First-principles data

Crystal; Space group; System; Theory; Remark; Result; experimental value
Heusler MnCo2Ga; Fm-3m; -; DFT (PBEsol); -; "mean density of states in a window of roughly ±0.2 eV centred on E_F 0.543 states/eV per atom; mean Fermi speed 1.920 10⁵ m/s; spin polarisation of the electronic states near the Fermi level 76.16 %; VRH shear modulus G 95.98 GPa; E_VRH 251.2 GPa; elastic constant C11 278.1 GPa"; -
tetragonal PbGeTi2O6; P4/mmm; -; SevenNet-l3i5 (machine-learned potential); -; atomic volume 12.1 Å3/atom; -
HfZr3O8; R-3m; -; SevenNet-0 (machine-learned potential); -; atomic volume 11.3 Å3/atom; -
orthorhombic ScInGaN3; Imm2; -; DFT (PBEsol); -; atomic volume 13.6 Å3/atom; -
monoclinic NaBiO2; P21/m; -; DFT (PBEsol); -; orientationally averaged effective hole mass (harmonic average) 2.498 mₑ; -
Sr5Co2Cr3O14; P1; -; PBE+U; -; "length of lattice vector a 5.649 Å; unit cell dimension b 5.652 Å; unit-cell edge length c 11.61 Å"; -
tetragonal ordered W0.5Mo0.5O3; P4mm; -; PET-MAD-S 1.6 (machine-learned potential); without LO-TO splitting; ω_max(Γ) 991 cm^-1; -
rhombohedral Mg4GaSb; R-3m; -; PET-MAD-S 1.6 (machine-learned potential); -; "VRH shear modulus G 32.08 GPa; E_VRH 78.13 GPa; elastic constant C11 89.47 GPa; elastic constant C12 24.36 GPa; elastic constant C13 24.03 GPa; elastic constant C33 91.66 GPa"; -
trigonal Cs4RhCuC4; P-3m1; -; DFT (PBEsol); doubtful; electron effective mass 0.52 mₑ; -
monoclinic Ga4P3N; Cm; -1.2% equibiaxial strain in (010); DFT (PBE); -; "distance from Ga to its farthest first-shell neighbor 2.408 Å; strain along the (010) plane normal 0.720 %"; -
Ca3SeTe2; P-6m2; -; HSE06 hybrid DFT; -; calculated minimum direct band gap 3.424 eV; -
monoclinic PtNi3Ge2Si2; Pm; pressurized to 1.5 GPa; DFT (PBE); -; atomic volume 13.7 Å3/atom; -
rhombohedral WTe2 (tungsten ditelluride); R3m; -; DFT-LDA; -; calculated band-gap energy 0.88 eV; WTe2 (1T' monolayer, Pmn21): band gap 0.06 eV (monolayer, film, ARPES)
monoclinic TaSbO5; Pm; pressurized to 12 GPa; PET-OMat-S (machine-learned potential); -; atomic volume 12.6 Å3/atom; -
WMoSeTe3; P3m1; at 1 GPa; GW (G0W0 from PBE); doubtful; calculated band-gap energy 0.91 eV; -
rock-salt MgS; Fm-3m; -; HSE06 hybrid DFT; -; calculated band-gap energy 3.83 eV; -
InGaTe3; P63/mmc; -; DFT (PBE); -; formation energy from the elements -0.10 eV atom⁻¹; -
YbMn2Sb2; P-3m1; -2% biaxial strain in the (0001) plane; SevenNet-l3i5 (machine-learned potential); -; "strain energy 2.298 meV/atom; mean biaxial stress (tension positive) -0.698 GPa"; -
trigonal ordered Mg0.25Zn0.75O; P3m1; uniaxial strain ∥ [0001]: -3%; DFT (PBE); doubtful; static ε_r 9.1; -
trigonal CoNiTe2; P-3m1; +2% [0001] uniaxial strain, lateral dimensions fixed; DFT (PBEsol); without LO-TO splitting; ω_max(Γ) 217 cm^-1; -
tetragonal Zr2CN; P4/mmm; at the lattice parameters of Nb2CN; LAK; -; mean density of states in a window of roughly ±0.2 eV centred on E_F 0.204 states/eV per atom; -
tetragonal NaBiS2 (sodium bismuth sulfide); I41/amd; -2% equibiaxial strain in (001); DFT (PBEsol); -; calculated band-gap energy 0.72 eV; NaBiS2 (alloy, Fm-3m): band gap 1.4 eV (nanostructure, optical absorption)
Sr2TiSnO6; I4/m; -; DFT (PBEsol); doubtful: it includes the strain energy of another functional's geometry; formation energy from the elements -2.77 eV atom⁻¹; -
Li3Sb; Fm-3m; +2.4% biaxial strain in the (111) plane; DFT (PBE); without LO-TO splitting; ω_max(Γ) 333 cm^-1; -
rhombohedral FeNi; R-3m; -; MACE-MPA-0 (machine-learned potential); -; formation energy from the elements 0.02 eV atom⁻¹; -
AuHO2; -; sheet, -1.5% uniaxial strain along a shortest lattice vector; PET-OMat-S+D3(BJ) (machine-learned potential); -; "strain energy 2.319 meV/atom; uniaxial stress (tension positive) -1.372 N/m"; -
orthorhombic ordered Si0.5Ge0.5; Pmma; -; DFT (PBE); -; "length of lattice vector a 3.972 Å; unit cell dimension b 3.967 Å; unit-cell edge length c 11.22 Å; ρ 3.783 g cm⁻³; average distance from each atom to its closest neighbor 2.420 Å; minimum distance from Si to any other atom 2.393 Å"; -
tetragonal Pb2YBiO6; P4/mmm; at the lattice parameters of Pb2ScBiO6; DFT (PBE); -; "average distance from each atom to its closest neighbor 2.215 Å; ⟨d_NN⟩ (Y site, 6-fold coordination) 2.123 Å"; -
Zn2SnGeO6; C2/m; -; r2SCAN meta-GGA; doubtful; orientationally averaged effective hole mass (harmonic average) 1.448 mₑ; -
hexagonal ordered GaTe0.5Se0.5; P-6m2; P-6m2 ordering, 30% unlike pairs; PET-OMAD-S+D3(BJ) (machine-learned potential); -; atomic volume 25.3 Å3/atom; -
cubic indium phosphide; F-43m; uniaxial strain ∥ [110]: +1.5%; r2SCAN meta-GGA; -; "orientationally averaged effective hole mass (harmonic average) 0.162 mₑ; strain energy 1.629 meV/atom; uniaxial stress (+ tensile, − compressive) 1.366 GPa"; unstrained InP (F-43m): hole mass 0.56 m_e (300 K)
trigonal Cd6S3Se2Te; P31m; uniaxial strain ∥ [1-100]: +1.5%; DFT (PBE); -; atomic volume 29.0 Å3/atom; -